ZrNbSi2As2 (space group No. 99)
functional: PBEsol
bulk modulus: 149 GPa

TlBiS2 (space group R3m)
functional: PET-OMat-S (machine-learned potential)
bulk modulus: 33 GPa
expt.: TlBiS2 (R-3m): bulk modulus 37.65 GPa (powder, equation of state under pressure)

In4BiAs2Sb (space group No. 5)
functional: MACE-MPA-0 (machine-learned potential)
bulk modulus: 43 GPa

Mo2Co3Si (space group P63/mmc)
functional: PBEsol
bulk modulus: 291 GPa